According to r²SCAN, V2MoCr (Immm, #71) has a cell volume per atom of 13.2 Å3/atom.
At the optB88-vdW level, Zr3Ru (Immm, #71) shows a cell volume per atom of 20.2 Å3/atom.
At the HSE level, tetragonal LaC2 (I4/mmm) shows a cell volume per atom of 16.9 Å3/atom. Measurements on it find a volume of 16.95 Å³/atom (diffraction).
At the GGA-PBEsol level, LiMg2NS (P4/mmm, #123) shows a cell volume per atom of 13.3 Å3/atom.